## InTaF3 in P-3
r²SCAN results
E_f: -2.4 eV/atom

## CuO in C2/c
r2SCAN+U results
modulus of rigidity (G): 57 GPa
Young's modulus: 149 GPa

## B6 O10 Sr1 in P2_1
HSE06 results
net spin moment: 0.0 μB per atom

## palmierite-type Sr3V2O8
G0W0 with the Bethe-Salpeter equation (from r2SCAN) results
lowest G₀W₀-BSE excitation energy at Q = 0: 4.23 eV
calculated exciton binding energy Eb accounted for in the optical band gap: 2.10 eV

## Co1 Ge1 S4 in P1
r2SCAN+rVV10 results
E_f: -0.4 eV/atom

## Ba3 Ge4 Mn1 Sb2 in Cmcm
r²SCAN results
volume per atom: 29 Å³/atom

## C1 In1 Lu3 in Cmcm
r²SCAN results
modulus of rigidity (G): 57.3 GPa
Young's modulus: 139 GPa

## Nb2 O9 V4 in P1
HSE06 results
calculated minimum vertical gap between the valence and conduction bands: 1.07 eV

## Na4RuO4 in I4/m
r²SCAN results
E_f: -1.4 eV/atom

## Li2O in Fm-3m
r²SCAN results
E_f: -2.0 eV/atom
measured: formation enthalpy -598 kJ/mol (298 K, Kubaschewski thermochemical tables)

## Ag2 Hf1 O5 V1 in Pbcn
r2SCAN+U results
volume per atom: 16 Å³/atom

## B1 Ba1 Na1 O3 in C2/m
the RPA on the volume (on PBEsol's orbitals) results
equilibrium volume V0 within the random phase approximation (RPA): 13.52 Å³/atom
measured: volume 13.52 Å³/atom (296 K, diffraction)